DFT results

According to PBEsol, AlScLu2O6 (space group C2/m) (remark: without LO-TO splitting) has a highest Γ-point phonon frequency of 722 1/cm.
At the r2SCAN level, PdRu3Zr2Si2Ge (space group Amm2) (remark: doubtful: the average over energy may be far from the value at the Fermi level itself, and can even change the other way) shows an average DOS within approximately ±0.2 eV of the Fermi level of 0.605 states/eV per atom.
At the r2SCAN+D3(BJ) level, HfSn2PtS8 (space group P2/m) shows a computed Eg (direct) of 1.352 eV.
According to r2SCAN+rVV10, AuNi3 (space group P63/mmc) (in the unit cell of Ni3In) has an average DOS within approximately ±0.2 eV of the Fermi level of 1.169 states/eV per atom, an electron spin polarization in an energy window around EF of -73.20 % and a highest spin moment of any atom of 0.719 Bohr magnetons.
At the PET-OMat-S (machine-learned potential) level, Ni2AgIO6 (space group R3) ((0001)-plane biaxial strain: +2%, cell clamped out of plane) (remark: not the ground state) shows an E_strain of 8.658 meV atom⁻¹ and a mean in-plane normal stress in the tension-positive convention of 5.550 GPa.
According to HSE06+D3(BJ), C38H40Cl6N6O2S2 (space group P-1) (at p = 2 GPa) (remark: doubtful: the cell isn't fully relaxed; without LO-TO splitting) has a highest Γ-point phonon frequency of 3227 1/cm.
At the r2SCAN level, VK2FCl4 (space group P4/mmm) shows a cell volume per atom of 25.5 Å³ per atom.
At the r2SCAN+SOC level, ZnIr2Fe (space group P4/mmm) (biaxial ε∥ = +2%, (001) plane) shows a computed electronic band gap of 0.00 eV.
At the AK13 level, Sn2BiNbO6 (space group R3) (+4.5% uniaxial strain along [11-20], other dimensions held) shows a computed Eg (direct) of 2.809 eV.
According to HSE06+D3(BJ), WTaSSe3 (space group P-3m1) (at p = 6 GPa) has a computed electronic band gap of 0.00 eV.
At the PBEsol level, Ag4Zn2TiGeS8 (space group C2) shows a cell volume per atom of 21.0 Å³ per atom.
According to PET-OMat-S (machine-learned potential), UCu2Si2 (space group P4/nmm) has a cell volume per atom of 15.8 Å³ per atom. In the lab, UCu2Si2 (I4/mmm) shows a volume of 15.75 Å³/atom (diffraction).